Simulation summary

With DFT (r2SCAN), we obtain for Hf5Ti3Zn2 (Amm2) a cell volume per atom of 19.2 Å^3/atom. Calculations on KCa2BiO5 (Immm, No. 71) with MACE-MPA-0 (machine-learned potential) yield a cell volume per atom of 16.2 Å^3/atom. With EAM (force field), we obtain for D024 ZrPd3 (P6_3/mmc, No. 194) a cell volume per atom of 17.1 Å^3/atom. In the lab, it shows a volume of 15.74 Å³/atom (diffraction). With PET-MAD-S 1.6 (machine-learned potential), we obtain for cubic magnesium peroxide a cell volume per atom of 9.4 Å^3/atom. With DFT-PBEsol, we obtain for Y4ScS4 (I4/m, No. 87) a cell volume per atom of 21.3 Å^3/atom. Calculations on HfZr2S3Se3 (Cm, No. 8) with HSE06+D3 yield a cell volume per atom of 24.5 Å^3/atom. Calculations on MgZrAg (P4/nmm) with DFT (r2SCAN) yield a cell volume per atom of 20.4 Å^3/atom. Calculations on Fe3N2 (Pnma) with DFT (r2SCAN) (remark: doubtful) yield a cell volume per atom of 9.0 Å^3/atom. With MACE-MPA-0 (machine-learned potential), we obtain for Nb2SiC (P63/mmc) a cell volume per atom of 14.0 Å^3/atom. With PET-MAD-S 1.6 (machine-learned potential), we obtain for In2Se5 (I4/m, No. 87) a cell volume per atom of 28.3 Å^3/atom. With MACE-MPA-0 (machine-learned potential), we obtain for CePtSi (I4_1md, No. 109) a cell volume per atom of 21.1 Å^3/atom. Calculations on Ir5Pt3Ni2 (Cm, No. 8) with SevenNet-l3i5 (machine-learned potential) yield a cell volume per atom of 14.3 Å^3/atom. Calculations on AgIn4 (I4/m) with N12 yield a cell volume per atom of 23.5 Å^3/atom. Calculations on RbK2Bi (P-6m2) with DFT-PBEsol yield a cell volume per atom of 46.0 Å^3/atom. With r²SCAN+rVV10, we obtain for cobalt(II) hexafluoroantimonate (CoSb2F12) (P-1, No. 2) a cell volume per atom of 12.8 Å^3/atom. With DFT-PBEsol, we obtain for InGa3AlP4Sb (Pm, No. 6) a cell volume per atom of 22.8 Å^3/atom. With DFT-PBEsol, we obtain for SrNi2Zn3 (P6/mmm) a cell volume per atom of 16.0 Å^3/atom. With PET-OMat-S (machine-learned potential), we obtain for Ir4Ni5 (I4/mmm, No. 139) a cell volume per atom of 12.6 Å^3/atom. With DFT-PBEsol, we obtain for TaRh2 (C2/m, No. 12) a cell volume per atom of 14.8 Å^3/atom. Calculations on Cs3RbBi4H4 (P1) with DFT (r2SCAN) yield a cell volume per atom of 36.6 Å^3/atom. With MACE-MPA-0 (machine-learned potential), we obtain for thallium(I) nitrite (TlNO2) (P3_121, No. 152) a cell volume per atom of 18.0 Å^3/atom. With r²SCAN+D3(BJ)-ATM, we obtain for GaAl2PSb2 (Cm) a cell volume per atom of 25.7 Å^3/atom. With DFT-PBEsol, we obtain for Sc3CuZn2CdSi2 (Amm2, No. 38) a cell volume per atom of 16.6 Å^3/atom. Calculations on Ca2PtAu (P4/mmm, No. 123) with DFT-PBEsol yield a cell volume per atom of 21.5 Å^3/atom. Calculations on NbNi3 (Pmmn) with DFT-PBEsol yield a cell volume per atom of 11.9 Å^3/atom. Experimentally, it has a volume of 12.44 Å³/atom (diffraction). Calculations on Pb2Zr3O8 (C2/m) with LC-ωPBE yield a cell volume per atom of 16.4 Å^3/atom. With rev-vdW-DF2, we obtain for 1T-platinum diselenide a cell volume per atom of 20.6 Å^3/atom. When it is measured, the volume is 20.18 Å³/atom (diffraction). With DFT-PBEsol, we obtain for CoRh2S4 (Fd-3m, No. 227) a cell volume per atom of 15.4 Å^3/atom. With PET-OMat-S (machine-learned potential), we obtain for ScIr2Co (C2/m, No. 12) a cell volume per atom of 14.4 Å^3/atom. Calculations on GaAl2N3 (I-4m2, No. 119) with DFT-PBEsol yield a cell volume per atom of 10.8 Å^3/atom. Calculations on CoRuAg3Cu3 (P2/m, No. 10) with MACE-MPA-0 (machine-learned potential) yield a cell volume per atom of 14.5 Å^3/atom. Calculations on Cu4Sn3Pb5 (P-43m, No. 215) with hybrid DFT (HSE06) yield a cell volume per atom of 24.4 Å^3/atom.